compound	space group	system	theory	volume per atom [Å^3/atom]	experiment
CdSe	P4₂/mnm, #136	-	r²SCAN+D3(BJ)-ATM	29.9	CdSe (P63mc): volume 28.05 Å³/atom (diffraction)
TaHf₃C₄	Pm-3m, #221	-	r2SCAN	12.1	-
VRhGe	F-43m	-	r2SCAN	15.9	-
MgCd₇SSe₇	P3m1, #156	biaxial ε∥ = -0.5%, (0001) plane	HSE06	28.1	-